[DFT (PBE)] orthorhombic Cu2O in Cmcm, orthorhombic: atomic volume = 13.8 Å3/atom [lab value: Cu2O (Pn-3m): volume 12.97 Å³/atom (diffraction)]
[PET-OMAD-S (machine-learned potential)] B2 ScAl in Pm-3m, -1.2% biaxial strain in the (001) plane: atomic volume = 18.6 Å3/atom
[SevenNet-l3i5 (machine-learned potential)] Ge2Sn2S3Se in Cm: atomic volume = 24.4 Å3/atom
[PET-OMat-S (machine-learned potential)] trigonal SbAlAs2 in P3m1, trigonal: atomic volume = 27.9 Å3/atom
[PET-OMAD-S (machine-learned potential)] tetragonal W2SiC in P4/mmm, tetragonal: atomic volume = 12.9 Å3/atom
[DFT (PBEsol)] rhombohedral ordered MgGe0.5Si0.5O3 in R3, rhombohedral, biaxially strained by +1% in the (0001) plane: atomic volume = 9.5 Å3/atom
[rev-vdW-DF2] monoclinic ordered Sn0.75Ge0.25O in Cm, monoclinic: atomic volume = 17.2 Å3/atom
[r2SCAN+rVV10] rhombohedral ZnSiN2 in R3m, rhombohedral: atomic volume = 10.4 Å3/atom
[PBE+D3(BJ)] NaMgHI2 in P2/m: atomic volume = 25.6 Å3/atom
[rigid-ion Morse (force field)] CoZnO2 in P3m1: atomic volume = 11.8 Å3/atom
[CHGNet 0.3.0 (machine-learned potential)] hexagonal RhCo3 in P-6m2, hexagonal, at 5 GPa: atomic volume = 11.6 Å3/atom
[DFT (PBEsol)] Mg2TiGeO6 in R3, +2.4% biaxial strain in the (0001) plane: atomic volume = 10.3 Å3/atom
[GFN1-xTB (tight binding)] monoclinic ordered Sb0.5P0.5As2Ga2 in Cm, monoclinic: atomic volume = 24.5 Å3/atom
[PET-MAD-S 1.6 (machine-learned potential)] Au2InGaO4 in C2/m, -3% uniaxial strain along [001]: atomic volume = 13.2 Å3/atom
[DFT (PBE)] trigonal W2MoTaN4 in P3m1, trigonal, uniaxially strained by -1.2% along [1-100]: atomic volume = 10.2 Å3/atom
[MEAM (force field)] monoclinic Ni3Al4 in Cm, monoclinic (remark: doubtful: it relaxed to a cell whose proportions differ from the given one's by over 8%): atomic volume = 13.1 Å3/atom
[PET-MAD-S 1.6+D3(BJ) (machine-learned potential)] 2H-AgGaO2 in P63/mmc, -2.4% biaxial strain in the (0001) plane: atomic volume = 11.4 Å3/atom [lab value: unstrained AgGaO2 (Pna21): volume 13.59 Å³/atom (293 K, diffraction)]
[rSCAN] monoclinic CsLaNi4As4 in C2/m, monoclinic: atomic volume = 19.6 Å3/atom
[r2SCAN+rVV10] GeSi7C8 in P3m1, +2% uniaxial strain along [0001]: atomic volume = 10.7 Å3/atom
[PET-OMat-S+D3(BJ) (machine-learned potential)] trigonal ZrS2 in P-3m1, trigonal, biaxially strained by -1% in the (0001) plane: atomic volume = 21.5 Å3/atom
[DFT (PBEsol)] cubic AlCNi3 in Pm-3m, cubic: atomic volume = 10.4 Å3/atom
[DFT (PBEsol)] orthorhombic Hf2CAl in Imm2, orthorhombic: atomic volume = 15.2 Å3/atom
[DFT (PBEsol)] rhombohedral Zr3TeSe3S2 in R3, rhombohedral: atomic volume = 25.2 Å3/atom
[PET-OMAD-S (machine-learned potential)] trigonal In5GaN6 in P31m, trigonal, uniaxially strained by +2% along [1-100]: atomic volume = 14.9 Å3/atom